First-principles data

1. NiFe intermetallic in C2/m, monoclinic, under biaxial strain of -1.5% in the (001) plane: SevenNet-l3i5 (machine-learned potential) average volume per atom 11.3 Å^3/atom [observed: unstrained NiFe (P4/mmm): volume 11.49 Å³/atom (diffraction)]
2. TaNb<sub>3</sub>As<sub>2</sub>P<sub>2</sub> in Pmm2, orthorhombic, under biaxial strain of -3.6% in the (001) plane: r2SCAN average volume per atom 16.1 Å^3/atom
3. PbTiO<sub>2</sub>S in P4/mmm, tetragonal, pressurized to 2.5 GPa: PBEsol average volume per atom 14.8 Å^3/atom
4. Sn2GeSi in R3m: PBE average volume per atom 29.4 Å^3/atom